Calculated properties

| Formula | Symmetry | Case | Functional | Result | measured |
|---|---|---|---|---|---|
| hexagonal magnesium diboride | - | +0.8% axial strain in the [0001] direction | DFT (r2SCAN) | in-plane ρλ product 8.506 10⁻¹⁶ Ω m²; ρ × λ parallel to the c axis 11.57 10⁻¹⁶ Ω m²; energy difference ΔE with respect to the unstrained lattice 0.541 meV per atom; uniaxial stress (+ tensile, − compressive) 2.006 GPa | - |
| Cu2AgIr | No. 156 | - | DFT (r2SCAN) | in-plane ρλ product 6.698 10⁻¹⁶ Ω m²; ρ × λ parallel to the c axis 12.99 10⁻¹⁶ Ω m² | - |
| D022-Ga3Ti | - | +1% biaxial strain in (001), no Poisson relaxation | DFT (PBEsol) | in-plane ρλ product 13.98 10⁻¹⁶ Ω m²; ρ × λ parallel to the c axis 15.38 10⁻¹⁶ Ω m²; energy difference ΔE with respect to the unstrained lattice 2.842 meV per atom; avg. in-plane stress (+ = tension) 2.820 GPa | - |
| TaMo2 | I4/mmm | - | DFT (r2SCAN) | in-plane ρλ product 8.732 10⁻¹⁶ Ω m²; ρ × λ parallel to the c axis 10.58 10⁻¹⁶ Ω m² | - |
| Ta2VCN2 | P3m1 | - | DFT (PBEsol) | in-plane ρλ product 8.897 10⁻¹⁶ Ω m²; νH 0.233; polycrystalline longitudinal sound velocity 7.081 km s⁻¹; S-wave velocity of the polycrystalline material 4.178 km s⁻¹; ΘD (elastic) 636.8 K | - |
| titanium aluminide (TiAl) | No. 187 | - | DFT (PBE) | in-plane ρλ product 6.794 10⁻¹⁶ Ω m²; ρ × λ parallel to the c axis 11.93 10⁻¹⁶ Ω m² | - |
| L12 InAg3 | - | ε_biax = -1.5% in the (001) plane | DFT (r2SCAN) | in-plane ρλ product 9.001 10⁻¹⁶ Ω m²; ρ × λ parallel to the c axis 9.571 10⁻¹⁶ Ω m² | - |
| CsCl-type ZnY | - | -1.5% axial strain in the [001] direction | DFT (r2SCAN) | in-plane ρλ product 10.88 10⁻¹⁶ Ω m²; ρ × λ parallel to the c axis 11.28 10⁻¹⁶ Ω m²; energy difference ΔE with respect to the unstrained lattice 0.973 meV per atom; uniaxial stress (+ tensile, − compressive) -0.924 GPa | - |
| PtAg | P4/mmm | - | DFT (LDA) | in-plane ρλ product 6.595 10⁻¹⁶ Ω m²; ρ × λ parallel to the c axis 14.07 10⁻¹⁶ Ω m² | - |
| hexagonal close-packed technetium | - | - | PW91 | in-plane ρλ product 5.687 10⁻¹⁶ Ω m²; ρ × λ parallel to the c axis 3.906 10⁻¹⁶ Ω m² | - |
| CuGa | No. 156 | - | DFT (PBEsol) | in-plane ρλ product 7.163 10⁻¹⁶ Ω m²; ρ × λ parallel to the c axis 8.502 10⁻¹⁶ Ω m² | - |
| TaTiRu2 | P4/mmm | - | DFT (r2SCAN) | in-plane ρλ product 11.79 10⁻¹⁶ Ω m²; ρ × λ parallel to the c axis 9.309 10⁻¹⁶ Ω m² | - |
| NiAs-type scandium monotelluride | - | +1.2% axial strain in the [0001] direction | DFT (r2SCAN) | in-plane ρλ product 26.62 10⁻¹⁶ Ω m²; ρ × λ parallel to the c axis 12.71 10⁻¹⁶ Ω m²; energy difference ΔE with respect to the unstrained lattice 0.619 meV per atom; uniaxial stress (+ tensile, − compressive) 0.617 GPa | - |
| Ta2NbC3 | I4/mmm | - | DFT (PBEsol) | in-plane ρλ product 6.850 10⁻¹⁶ Ω m²; ρ × λ parallel to the c axis 20.76 10⁻¹⁶ Ω m²; νH 0.214; polycrystalline longitudinal sound velocity 7.263 km s⁻¹; S-wave velocity of the polycrystalline material 4.382 km s⁻¹; ΘD (elastic) 649.2 K | - |
| palladium ditelluride (PdTe2) | No. 164 | external pressure of 2 GPa | DFT (PBEsol) | in-plane ρλ product 11.92 10⁻¹⁶ Ω m²; ρ × λ parallel to the c axis 12.61 10⁻¹⁶ Ω m² | - |
| AlCuPt | No. 156 | - | RPBE | in-plane ρλ product 8.434 10⁻¹⁶ Ω m²; ρ × λ parallel to the c axis 7.753 10⁻¹⁶ Ω m² | - |
| NiAs-type CuSn | - | ε_biax = -1.2% in the (0001) plane | DFT (PBEsol) | in-plane ρλ product 8.373 10⁻¹⁶ Ω m²; ρ × λ parallel to the c axis 10.42 10⁻¹⁶ Ω m²; energy difference ΔE with respect to the unstrained lattice 3.386 meV per atom; avg. in-plane stress (+ = tension) -2.372 GPa | - |
| AgAl | I41/amd | - | DFT (PBEsol) | in-plane ρλ product 8.110 10⁻¹⁶ Ω m²; ρ × λ parallel to the c axis 9.436 10⁻¹⁶ Ω m² | - |
| body-centered tetragonal indium | - | - | DFT (PBE) | in-plane ρλ product 7.337 10⁻¹⁶ Ω m²; ρ × λ parallel to the c axis 7.877 10⁻¹⁶ Ω m² | - |
| B1 hafnium nitride | - | +3% axial strain in the [001] direction | LDA (VWN) | in-plane ρλ product 6.454 10⁻¹⁶ Ω m²; ρ × λ parallel to the c axis 6.930 10⁻¹⁶ Ω m² | - |
| Pt | Fm-3m | +2.4% biaxial strain in the (001) plane | DFT (PBEsol) | in-plane ρλ product 3.596 10⁻¹⁶ Ω m²; ρ × λ parallel to the c axis 3.453 10⁻¹⁶ Ω m²; energy difference ΔE with respect to the unstrained lattice 12.14 meV per atom; avg. in-plane stress (+ = tension) 4.821 GPa | - |
| lithium (Li) | No. 229 | ε_biax = -0.8% in the (001) plane | rev-vdW-DF2 | in-plane ρλ product 9.482 10⁻¹⁶ Ω m²; ρ × λ parallel to the c axis 9.477 10⁻¹⁶ Ω m²; energy difference ΔE with respect to the unstrained lattice -0.098 meV per atom; avg. in-plane stress (+ = tension) 0.047 GPa | - |
| hcp magnesium | No. 194 | - | DFT (PBE) | in-plane ρλ product 9.872 10⁻¹⁶ Ω m²; ρ × λ parallel to the c axis 9.025 10⁻¹⁶ Ω m²; νH 0.248; polycrystalline longitudinal sound velocity 5.916 km s⁻¹; S-wave velocity of the polycrystalline material 3.424 km s⁻¹; ΘD (elastic) 398.6 K | Poisson's ratio 0.29 (isotropic), longitudinal speed of sound 5.77 km/s (ultrasonic), transverse speed of sound 3.05 km/s (polycrystal, 295 K), Debye temperature 330 K (hcp, 298 K, calorimetric) |
| CaC2-type lanthanum dicarbide | - | - | DFT (PBEsol) | in-plane ρλ product 13.96 10⁻¹⁶ Ω m²; ρ × λ parallel to the c axis 9.712 10⁻¹⁶ Ω m² | - |